Computed values

Formula	Space group	Case	Functional	Remark	Result	lab value
γ′-Fe3NNi	-	+1.5% uniaxial deformation along [110]	revTPSS	doubtful: it includes the strain energy of another functional's geometry	energy relative to the unstrained cell 1.173 meV/atom	-
InAlGe	P63/mmc	at 6 GPa	PBEsol	-	lattice constant a 4.583 Å; lattice constant c 6.202 Å; density 6.313 g/cm³; mean distance to the nearest neighbour 2.786 Å; shortest distance from Ge to its first shell of neighbours 2.646 Å; longest distance from Ge to its first shell of neighbours 2.646 Å	-
ordered Mg0.4Zn0.6O	Cm, monoclinic	shear strain of +1.5% between the [010] and [001] directions	PBEsol+D3(BJ)	-	mean electron mass 0.24 electron masses	-
gadolinium vanadate	I4_1/amd, tetragonal	+2% (110) biaxial strain	PBE	-	lattice constant a 7.255 Å; lattice constant c 6.505 Å; density 5.285 g/cm³; mean distance to the nearest neighbour 1.834 Å; shortest distance from V to its first shell of neighbours 1.729 Å; longest distance from V to its first shell of neighbours 1.729 Å	unstrained GdVO4 (I41/amd): a = 7.19, c = 6.33 Å (X-ray diffraction), density 5.47 g/cm³ (single crystal)
hcp Ru	P63/mmc	at 5 GPa	SevenNet-0 (machine-learned potential)	-	volume 13.7 Å³ per atom	Ru (P63/mmc) at ambient pressure: volume 13.57 Å³/atom (diffraction)
GeSb2Se4	-	free-standing 2D crystal, in-plane εxx = εyy = +4.8%	rev-vdW-DF2	-	mean distance to the nearest neighbour 2.829 Å; height between the outermost atoms 10.02 Å; shortest distance from Ge to its first shell of neighbours 2.697 Å; longest distance from Ge to its first shell of neighbours 2.697 Å	-
Ba3O9Ti2Zr	Cmm2, orthorhombic	-0.8% (100) biaxial strain	r2SCAN	doubtful	hole mass (harmonic mean over directions) 1.259 m_e	-
ordered Ga0.25Al0.75As	P2/m, monoclinic	-1% (100) biaxial strain	GFN1-xTB (tight binding)	doubtful: it relaxed to a cell whose proportions differ from the given one's by over 8%	volume 17.2 Å³ per atom	-
PdGe	P213	on the lattice of CoGe	PBE	doubtful	density of states within about 0.2 eV of the Fermi level 0.246 states/eV per atom	-
PdNi3SiGe3	Pm	+3.6% uniaxial strain along [100]	MACE-MPA-0 (machine-learned potential)	-	volume 14.0 Å³ per atom	-
rhombohedral barium titanate	-	+3% (0001) biaxial strain	PBE	-	volume 14.3 Å³ per atom	unstrained BaTiO3 (R3m): volume 12.83 Å³/atom (diffraction)
C2CoLu2Rh	Pmmm, orthorhombic	+0.75% (100) biaxial strain	PBEsol	-	volume 14.6 Å³ per atom	-